{"compound": "lithium terbium rhodium phosphide (LiTbRh2P2)", "space_group": "P-3m1", "method": "r2SCAN, with a core hole", "mean Rh 3d5/2 BE (with core hole) [eV]": 307.35, "range of Rh 3d5/2 core-level binding energies across sites [eV]": 0.00}
{"compound": "yttrium technetium hydride (Y2TcH6)", "space_group": "Fm-3m", "method": "PBEsol with the coupling to phonons", "electronic specific heat coefficient γ [mJ/(mol K²)]": 37.13}
{"compound": "NdAl3(BO3)4", "space_group": "R32", "method": "Boltzmann equation in r2SCAN", "relative coherence contribution to the lattice thermal conductivity at 300 K (BTE, r2SCAN) [%]": 6, "avg. lattice thermal conductivity (LTC) at 300 K with the r2SCAN meta-GGA [W/m·K]": 10.0, "κ_L anisotropy (max/min) at 300 K from the r²SCAN phonon BTE": 1.08, "κ_lat along the lowest-conductivity axis (T = 300 K, BTE, r²SCAN) [W/m·K]": 9.48, "mean relative phonon linewidth at 300 K (BTE, r2SCAN) [%]": 1.0}
{"compound": "MgGa2SiN4", "space_group": "I-42m", "method": "hybrid DFT (HSE06)", "calculated minimum vertical gap between the valence and conduction bands [eV]": 4.39, "theoretical density [g cm⁻³]": 4.71, "energy relative to competing phases [meV/atom]": 30}
{"compound": "SrWO3", "space_group": "Pm-3m", "method": "r2SCAN, from the Fermi surface", "average plasma frequency ω_p [eV]": 3.68}
{"compound": "alpha-gallium germanium telluride", "method": "r2SCAN+rVV10", "theoretical density [g cm⁻³]": 5.39, "energy relative to competing phases [meV/atom]": -1, "energy of cohesion [eV atom⁻¹]": 3.48, "expt.": "density = 5.46 g/cm³ (rhombohedral, calculated from lattice parameters, X-ray)"}
{"compound": "rhombohedral perovskite lanthanum orthochromite", "method": "r2SCAN+U", "theoretical density [g cm⁻³]": 6.75, "energy relative to competing phases [meV/atom]": -125, "expt.": "LaCrO3 (perovskite, Pnma): density = 6.74 g/cm³"}
{"compound": "MoTe3SeI", "space_group": "P-1", "method": "rev-vdW-DF2", "net magnetization [μ_B/atom]": 0.00}
{"compound": "Pd2AgH2", "space_group": "I4/mmm", "method": "DFT (r2SCAN)", "λ⟨ω²⟩ (r2SCAN) [meV²]": 1167, "r2SCAN logarithmically averaged phonon energy ħω_log [meV]": 30.0}
{"compound": "cesium nonachlorodibismuthate (Cs3Bi2Cl9)", "space_group": "P-3m1", "method": "an optimally tuned hybrid with spin-orbit coupling", "calculated energy gap [eV]": 3.87, "expt.": "Cs3Bi2Cl9 (Pnma): optical gap = 3.28 eV (spectroscopic ellipsometry)"}
{"compound": "tantalum molybdenum hydride (Ta2MoH2)", "space_group": "C2/c", "method": "DFT (r2SCAN)", "calculated energy gap [eV]": 0.00}
{"compound": "silver hexacyanoiridate(III) (Ag3Ir(CN)6)", "space_group": "P-31m", "method": "DFT (r2SCAN)", "average volume per atom [A^3/atom]": 18.8}